Ti₃Mo₃C₂N₄ (P3̄m1), +3.6% [112̄0]/[11̄00] shear strain | DFT-r2SCAN | near-Fermi-level density of states (DOS, window half-width ≈ 0.4 eV) 0.430 states/eV per atom | elastic strain energy 6.892 meV per atom | shear stress component 6.096 GPa
LiLaVO₄ (P4/nmm), ferromagnetic (100) planes stacked antiferromagnetically | DFT-PBE | theoretical bandgap 0.00 eV
Ni₂PAsSe₆ (Cm) | rev-vdW-DF2 | a 6.231 Å | b 10.79 Å | cell parameter along the c axis 6.476 Å | ρ 5.528 g/cm3 | mean nearest-neighbor separation 2.352 Å | β angle of the conventional unit cell 105.8 degrees
TiCu (P6̄m2), under an applied pressure of 4.5 GPa | WC | near-Fermi-level density of states (DOS, window half-width ≈ 0.2 eV) 1.091 states/eV per atom | average Fermi velocity 2.876 10⁵ m/s
Nb₂Co₃Ag (R3̄m) | MACE-MPA-0 (machine-learned potential) | formation energy from the elements 0.17 eV atom⁻¹
PtNi₂ (P2₁/m), ferromagnetic | DFT-PBE | a 4.471 Å | b 2.673 Å | cell parameter along the c axis 6.373 Å | ρ 13.63 g/cm3 | mean nearest-neighbor separation 2.545 Å | β angle of the conventional unit cell 90.27 degrees
MgO (P4/mmm) | LDA (VWN) | theoretical bandgap 1.80 eV [measured: MgO (phase not stated): band gap = 7.8 eV (bulk value, approximate)]
FeO (Fm3̄m), (111)-plane biaxial strain: +0.8% | DFT (LDA) | V/N 9.2 Å^3/atom [measured: unstrained FeO (Fm-3m): volume = 10.12 Å³/atom (298 K, diffraction)]
NaHF₂ (R3̄m) | MACE-MPA-0 (machine-learned potential) | V/N 12.7 Å^3/atom [measured: volume = 11.98 Å³/atom (diffraction)]
Mo₂Co (Fm3̄m), under an applied pressure of 10 GPa | DFT (LDA) | near-Fermi-level density of states (DOS, window half-width ≈ 0.2 eV) 1.282 states/eV per atom | average Fermi velocity 3.403 10⁵ m/s
Ga3AlSb4 (R3m), +1.12% shear strain between [0001] and [1-100] | DFT (LDA) | mean nearest-neighbor separation 2.625 Å | shortest Al nearest-neighbour distance 2.635 Å | longest Al bond length in the first coordination shell 2.654 Å
BaPbTi₂O₆ (Pmm2), (100)-plane biaxial strain: -3% | DFT-PBE | longest Ti bond length in the first coordination shell 2.020 Å | ε_zz (z normal to the (100) plane) 2.274 %